HSE06 hybrid DFT predicts that K4Ra2PbAs4 [P63cm] has a calculated least direct gap of 0.83 eV. HSE06 hybrid DFT predicts that scheelite-type LiBiF4 has a calculated least direct gap of 6.53 eV. HSE06 hybrid DFT gives CuScSe2 [P3m1] a calculated least direct gap of 2.25 eV. r²SCAN+U gives FeB2O3F2 [C2] a calculated least direct gap of 2.54 eV. HSE06+D3 gives Cr2CCl2 [P-3m1] a calculated least direct gap of 2.55 eV and a density of 4.31 g/cm³. r²SCANh predicts that FeO [P42/mmc] has a calculated least direct gap of 1.06 eV and a density of 5.02 g/cm³. Experiment gives FeO (cubic, Fm-3m) a density of 5700 kg/m³, or 5.7 g/cm³ (298 K). HSE06 hybrid DFT gives Li2SiF6 [P42/m] a calculated least direct gap of 10.18 eV, a density of 2.54 g/cm³ and an energy above competing phases of 35 meV/atom. Experiment gives Li2SiF6 (hexagonal, P321) a density of 2.8 g/cm³. HSE06 hybrid DFT gives RaSiO2S [P212121] a calculated least direct gap of 5.10 eV. HSE06 hybrid DFT predicts that HgP2 [Pna21] has a calculated least direct gap of 2.10 eV. HSE06 hybrid DFT gives Mg2H2O [P-3m1] a calculated least direct gap of 5.96 eV. HSE06 hybrid DFT predicts that KInTe2 [I-4m2] has a calculated least direct gap of 1.57 eV. HSE06 hybrid DFT gives La2O(CN2)2 [C2/c] a calculated least direct gap of 4.75 eV. r²SCAN+U gives Ni3TeO6 [P1] a calculated least direct gap of 1.94 eV. In the lab, Ni3TeO6 (R3) shows an optical gap of 2.6 eV (roughly, the onset of strong interband transitions, at 4.2 and 300 K, from optical transmittance, on a single crystal). HSE06 hybrid DFT gives NaBaAlH6 [F-43m] a calculated least direct gap of 4.28 eV. PBE0 predicts that shortite Na2Ca2(CO3)3 has a calculated least direct gap of 7.35 eV, a density of 2.61 g/cm³ and an energy above competing phases of -5 meV/atom. Measurements on it find an optical gap of 6.05 eV (powder, UV cutoff edge in diffuse reflectance) and a density of 2.605 g/cm³ (shortite, X-ray density from cell). HSE06+D3 gives WO2F2 [Pmc21] a calculated least direct gap of 4.94 eV, a density of 4.47 g/cm³ and an energy above competing phases of 54 meV/atom. HSE06 hybrid DFT predicts that LiPF6 [P-31c] has a calculated least direct gap of 10.82 eV. r²SCAN+rVV10 predicts that Cs2TiS4 [C2221] has a calculated least direct gap of 1.44 eV. HSE06 hybrid DFT predicts that LuYN2 [P4/mmm] has a calculated least direct gap of 0.99 eV. HSE06 hybrid DFT predicts that LiIn2AlCl6 [Fm-3m] has a calculated least direct gap of 4.12 eV. HSEsol predicts that RbKPdAs2 [Cmcm] has a calculated least direct gap of 1.77 eV, a density of 4.46 g/cm³ and an energy above competing phases of -10 meV/atom. r²SCANh predicts that Sr2NbO3N [P21] has a calculated least direct gap of 2.27 eV, a density of 5.31 g/cm³ and an energy above competing phases of -23 meV/atom. HSE06 hybrid DFT predicts that Pb(OH)I [Pnma] has a calculated least direct gap of 3.81 eV. r²SCAN+rVV10 predicts that Cu2MgBr4 [I-42m] has a calculated least direct gap of 1.88 eV.